Computed values

Al2Si2S3O3 [P1] / HISS / harmonic average of the effective mass of holes over crystal directions 1.109 m0 / Voigt–Reuss–Hill shear modulus 64.36 GPa / Young's modulus E in the Hill approximation 162.3 GPa / highest Gamma-point phonon wavenumber of the calculated cell 903.7 cm^-1 / isotropic Poisson ratio (VRH) 0.261 / longitudinal acoustic velocity (polycrystalline average) 8.169 km s⁻¹
O6SrTa2 [P-31m] / r²SCAN (remark: without LO-TO splitting) / maximum zone-center phonon frequency (no LO-TO splitting) 768 cm^-1
Al4AsP3 [R3m], at p = 6 GPa / r²SCAN / lowest zone-center optical phonon frequency (negative if imaginary) 70.23 cm^-1 / lattice thermal conductivity (κ_xx + κ_yy + κ_zz)/3 at room temperature 57.20 W/mK / κ_ph(300 K) perpendicular to the c axis 67.49 W/mK / average lattice thermal conductivity of the isotopically pure crystal at room temperature 57.20 W/mK
CuInGeS4 [I-4] / PET-OMAD-S+D3(BJ) (machine-learned potential) / cell volume per atom 21 Å3/atom
MgRuO4F [C2/m] / r²SCAN / cell volume per atom 15 Å3/atom
As2CaLi2 [P-3m1], same cell size and shape as CaCu2As2 / MS2 / mean density of states in a window of roughly ±0.2 eV centred on E_F 0.688 states/eV per atom
Ca4Zn2Ni3Ru [Cm] / GGA-PBEsol / cell volume per atom 19 Å3/atom
Ni4InAl3 [P4/mmm] / DFT-LDA / cell volume per atom 12 Å3/atom
AuBa4CuMg2Sn4 [Imm2] / PET-OMat-S (machine-learned potential) / formation energy -0.5 eV atom⁻¹
F6Ga2MoNa [Fm-3m] / HISS / theoretical energy band gap 3.2 eV
GePbSi8 [R3m] / PET-MAD-S 1.6 (machine-learned potential) / Voigt–Reuss–Hill shear modulus 44.45 GPa / Young's modulus E in the Hill approximation 111.0 GPa / elastic constant C11 137.0 GPa / elastic constant C12 43.33 GPa / elastic constant C13 37.39 GPa / elastic constant C33 153.8 GPa
ZnAl2SnAs4 [I-42m] / GGA-PBEsol / cell volume per atom 24 Å3/atom
Ge2SiSn [Pmm2], -2.4% [100] uniaxial strain / r²SCAN / strain energy E_s 5.555 meV per atom / uniaxial stress σ (positive in tension) -2.803 GPa
Pd4ZnCuAl2 [Cmmm] / DFT-LDA (remark: doubtful: it includes the strain energy of another functional's geometry) / Pd2CuAl–Pd2ZnAl mixing energy (I4/mmm endmembers as reference) 1.565 meV per atom
LaYW2N6 [Amm2] / HSE / theoretical energy band gap 2.1 eV
CrGeSn [I4mm] / HSE / theoretical energy band gap 0.8 eV
Ga2NiY [R-3m], same cell size and shape as YNiSi2 / r²SCAN / mean density of states in a window of roughly ±0.2 eV centred on E_F 0.441 states/eV per atom / average v_F 5.376 10⁵ m/s / direction-averaged ω_p 4.939 eV / ħω_p,ab 5.646 eV / ħω_p,c 3.067 eV / ρ × λ (directional average) 12.99 10⁻¹⁶ Ω m²
SeF4 [P21], at 1 GPa / SCAN0 / theoretical smallest valence-to-conduction band gap at the same k-point 6.799 eV
AgCuTi [I4mm], same cell size and shape as ZrAgCu / HSE (remark: without LO-TO splitting) / maximum zone-center phonon frequency (no LO-TO splitting) 197 cm^-1
Al4InRh5 [P4/mmm] / MACE-MPA-0 (machine-learned potential) / Voigt–Reuss–Hill shear modulus 88.87 GPa / Young's modulus E in the Hill approximation 229.1 GPa / elastic constant C11 307.4 GPa / elastic constant C12 119.0 GPa / elastic constant C13 133.8 GPa / elastic constant C33 247.3 GPa
IrKS2 [R3m], +1.5% [0001] uniaxial strain / PET-OMAD-S+D3(BJ) (machine-learned potential) / lowest zone-center optical phonon frequency (negative if imaginary) 114.2 cm^-1
Hg2SSe [Pmn21] / PET-OMat-S (machine-learned potential) / lowest zone-center optical phonon frequency (negative if imaginary) 20.91 cm^-1
Ge4HfMo [C2/m], same cell size and shape as NbMoGe4 / HSE03 / theoretical energy band gap 0.0 eV
Al3BNP3 [Cm] / r²SCAN / electron band mass 0.23 m0
Ag4SeTe [P4mm] / DFT-LDA / formation energy 0.0 eV atom⁻¹
C4Si2Ti5W [P3m1] / AM05 (remark: doubtful: it includes the strain energy of another functional's geometry) / formation energy -0.8 eV atom⁻¹
AlBGa2P4 [Amm2], uniaxial [010] strain of -4.5%, laterally clamped / GGA-PBEsol (remark: doubtful) / total (electronic + ionic) dielectric constant 12
Ni4Ag [C2/m] / GGA-PBEsol / total magnetic moment per atom 0.5 μB per atom
PbGe5P6 [Cm] / r2SCAN+D3(BJ) / formation energy 0.1 eV atom⁻¹
Cu2NbNi [P4mm] / GGA-PBEsol / bulk elastic modulus 186 GPa
Ca5S3SeTe [Cm], same cell size and shape as Sr5SeS3Te / RS-DDH / theoretical smallest valence-to-conduction band gap at the same k-point 3.974 eV
alpha-Ti [P63/mmc], +2.4% (10-10) biaxial strain / HISS / theoretical energy band gap 0.0 eV; vs expt.: unstrained Ti (P63/mmc): band gap = 0 eV (a metal, no gap)